GaAl2As3 in P3m1 was studied in PBEsol+D3, where its calculated Eg equals 1.17 eV. AgLi in Pm-3m (in the ScAg lattice) was studied in DFT (PBEsol), where its electronic DOS in a window of about ±0.2 eV centered on the Fermi energy equals 0.304 states/eV per atom, its average Fermi velocity equals 8.982 10⁵ m/s, its stiffness matrix element C11 equals 9.52 GPa, its stiffness matrix element C12 equals 11.76 GPa and its stiffness matrix element C44 equals 18.88 GPa. Within EAM (force field), Co5Fe4Ni in P4/mmm (uniaxial [100] strain of +1.5%) is found to have a strain energy per atom of 0.414 meV per atom and a tension-positive uniaxial stress of 0.784 GPa. Within DFT (PBEsol), B-Nb2O5 in C2/c (uniaxial [010] strain of +1.6%) is found to have a longest O bond length in the first coordination shell of 2.200 Å and an average lateral strain of -0.419 %. Co3NiSi8 in C2/m was studied in DFT (PBEsol), where its volume per atom equals 12.6 Å^3/atom. Within DFT (PBE), BrF4P in P4/nmm (in the PF4I lattice) is found to have a conduction-band effective mass of 0.67 m_e. ordered TiS1.4Se0.6 in P3m1 (in the Hf5S7Se3 lattice) was studied in PBE+D3(BJ), where its average nearest-neighbor distance equals 2.506 Å and its average of the 6 shortest interatomic distances from the Ti site equals 2.512 Å. ordered Hf0.25Ti0.75Si in P21/m (-1.5% (001) biaxial strain) was studied in DFT (PBE), where its electronic DOS in a window of about ±0.4 eV centered on the Fermi energy equals 0.385 states/eV per atom, its strain energy per atom equals 7.669 meV per atom and its average in-plane normal stress (+ tensile, − compressive) equals -4.971 GPa. Within SevenNet-l3i5 (machine-learned potential), O6Pb2SnTi in Pmm2 is found to have a volume per atom of 14.9 Å^3/atom. Within RPBE, Cl3HRb4 in Imma (remark: doubtful: it includes the strain energy of another functional's geometry) is found to have an energy relative to the ordered P4/mmm structure of -0.860 meV per atom. Ca2F2O in Cmmm (at a pressure of 4.5 GPa) was studied in DFT (PBEsol) (remark: doubtful), where its directionally averaged hole effective mass (harmonic mean) equals 2.449 m_e. Within DFT-LDA, a sheet of GeBiSbTe4 (-1% uniaxial strain in its plane, at right angles to a shortest lattice vector) (remark: doubtful) is found to have an ionization potential (IP) of 5.48 eV. O6SnSr2Zr in P4mm was studied in r2SCAN+rVV10, where its conduction-band effective mass equals 0.34 m_e. CMgSeSn in R3m (uniaxial [11-20] strain of -0.8%) was studied in DFT (PBEsol), where its a equals 3.850 Å, its c-axis lattice parameter equals 20.25 Å, its theoretical density equals 4.510 g/cm^3, its average nearest-neighbor distance equals 2.246 Å, its shortest center-to-vertex distance in the Sn coordination polyhedron equals 2.016 Å and its longest Sn bond length in the first coordination shell equals 2.016 Å. trigonal Se in P3221 was studied in r2SCAN meta-GGA (remark: doubtful: it relaxed to a cell whose proportions differ from the given one's by over 8%), where its stiffness matrix element C33 equals 81.19 GPa, its stiffness matrix element C44 equals 14.26 GPa, its Voigt-Reuss-Hill Poisson ratio ν_VRH equals 0.270, its longitudinal acoustic velocity (polycrystalline average) equals 2.336 km s⁻¹, its transverse wave speed cT in a polycrystalline solid equals 1.311 km s⁻¹ and its Debye temperature derived from elastic moduli equals 141.4 K. Experimentally, it has a C33 of 74.1 GPa (hexagonal, single crystal, 300 K), a C44 of 18.3 GPa (at room temperature, on a single crystal), a Poisson's ratio of 0.27, a longitudinal speed of sound of 3350 m/s (293 K) and a Debye temperature of 151 K (trigonal, calorimetric). Experimentally, Se (amorphous) has a transverse speed of sound of 0.96 km/s (290 K). CeNiSi2 in Cmcm (-2% (001) biaxial strain) was studied in r2SCAN meta-GGA, where its electronic DOS in a window of about ±0.2 eV centered on the Fermi energy equals 0.842 states/eV per atom. Within TPSS, C2SiTa in P3m1 is found to have an electronic DOS in a window of about ±0.2 eV centered on the Fermi energy of 0.211 states/eV per atom. Cl6Rb2W in Fm-3m was studied in DFT (PBE), where its theoretical density equals 3.567 g/cm^3, its average nearest-neighbor distance equals 2.657 Å and its average of the 6 shortest interatomic distances from the W site equals 2.386 Å. Within PBE+U, K3PtFeO4 in Cmcm is found to have a net spin moment of 0.00 μB/atom. Within DFT (PBE), a sheet of MgI2 is found to have a ΔEf of -1.32 eV/atom. Pd in Fm-3m was studied in r2SCAN meta-GGA, where its stiffness matrix element C44 equals 61.28 GPa, its Voigt-Reuss-Hill Poisson ratio ν_VRH equals 0.397, its longitudinal acoustic velocity (polycrystalline average) equals 4.523 km s⁻¹, its transverse wave speed cT in a polycrystalline solid equals 1.871 km s⁻¹ and its Debye temperature derived from elastic moduli equals 255.7 K. In experiments on Pd (Fm-3m), the C44 is 71.7 GPa (at room temperature, on a single crystal), the Poisson's ratio is 0.39 (fcc, 298 K, annealed), the longitudinal speed of sound is 4.599 km/s (298 K, quasi-isotropic), the transverse speed of sound is 1932 m/s (polycrystal, 293 K) and the Debye temperature is 274 K (bulk value). Within DFT (PBEsol), LuAgZnP2 in P3m1 (+2% uniaxial strain along [0001]) is found to have a calculated Eg of 0.43 eV. BrCsGeI2 in Pmmm (uniaxial [100] strain of -2%) was studied in DFT (PBE), where its volume per atom equals 40.1 Å^3/atom. bcc In was studied in DFT (PBEsol), where its theoretical density equals 7.380 g/cm^3, its average nearest-neighbor distance equals 3.226 Å, its a equals 3.725 Å and its average of the 8 shortest interatomic distances from the In site equals 3.226 Å. Measurements on In (face-centred tetragonal, I4/mmm) find a density of 7.31 g/cm³ (293 K).